Calculated properties

According to r²SCAN+rVV10, Na₂LiGa₃Te₆ in I4/mcm has a net spin moment of 0.00 μB per atom.
According to r²SCAN+rVV10, RbHgSeBr in C2221 (remark: or more) has a hole effective mass in the heaviest direction of 50 m_e.
At the PBE level, LaIrB in P2₁/c shows a lowest plasma frequency ω_p along any direction of 1.51 eV, a largest principal value of the plasma frequency tensor of 2.21 eV, an rms electron velocity at the Fermi level of 3.20 10⁵ m/s, a ρ_0λ of 43.4 10⁻¹⁶ Ω m², a minimum ρλ over the transport axes of 36.3 10⁻¹⁶ Ω m² and a ρλ along the worst axis of 62.0 10⁻¹⁶ Ω m².
At the r²SCAN, for the best-conducting or the mean polarisation level, ZrIn₃ in I4/mmm shows a lowest plasmon energy (best-conducting or mean polarization) of 12.91 eV.
At the r2SCAN level, AgCdVO₄ in Cc shows a calculated smallest valence-to-conduction band separation at the same k-point of 2.45 eV.
At the r2SCAN level, Sc₂(SeO₃)₃·3H₂O in R3c shows a cell volume per atom of 12.2 A^3/atom. Experiment gives it a volume of 12.14 Å³/atom (diffraction).
At the r²SCAN, of the electrons alone, at long wavelengths level, PbHfO₃ in Ima2 shows a refraction index of 2.340 and a linear birefringence of 0.039.
At the HSE06 level, Na₂BaUOS₄ in P4/m shows a calculated smallest valence-to-conduction band separation at the same k-point of 1.61 eV.
At the Boltzmann equation in PET-MAD, on a structure that the potential relaxed and DFT didn't level, Na₃Ba₂TaO₆ in Fddd (temperature: 300) shows a ratio of coherences' conductivity κ_C to total lattice thermal conductivity at 300 K (Boltzmann equation, machine-learned force field) of 27 %, a τ_4ph⁻¹/τ_tot⁻¹ for heat-carrying phonons at T = 300 K (machine-learned potential, Boltzmann equation) of 8 % and a mean free path above which phonons carry half of the heat at 300 K (Boltzmann transport, machine-learned potential) of 7.1 nm.
According to r²SCAN+rVV10, LiScO₂ in I4₁/amd has a heat of formation of -3.29 eV atom⁻¹.
According to PBEsol, Pd4CuAl3 in Im-3m (wavelength: 633, thickness: 10) has a chroma C* of 20, a solar absorptance of a flat surface of 31 %, a light transmittance τ_v of a layer of thickness 10 nm under daylight illumination of 50 %, a width of the photon-energy range with indefinite permittivity of 0.00 eV and a ΔR between polarizations at 633 nm of 0 points.
At the r²SCAN+rVV10 level, Sn(OH)₂ in Fdd2 shows a cell volume per atom of 11.9 A^3/atom.
According to r²SCAN+D4, AgICl₂ in C2/m has a heat of formation of -0.43 eV atom⁻¹.
At the r2SCAN level, Nb₂VSiC in Cmcm shows a cell volume per atom of 13.6 A^3/atom.
At the PBEsol level, LiLu2Pd3 in P4/mmm (wavelength: 633, thickness: 10) shows a lowest plasma energy E_p over electric-field directions of 4.93 eV, a reflectance (633 nm) of 58 %, a quasi-static Q_LSPR (−ε_1/ε_2) at 633 nm of 0.58, a L* value of 77, an a* (CIE 1976 L*a*b*) of 2 and a CIE b* of 9.
At the r2SCAN level, SrPdP in P63/mmc shows a density ρ of 5.65 g/cc, an energy relative to competing phases of -49 meV atom⁻¹, a cohesive energy E_c of 4.21 eV atom⁻¹ and a density of states at the Fermi level of 0.43 per eV per atom.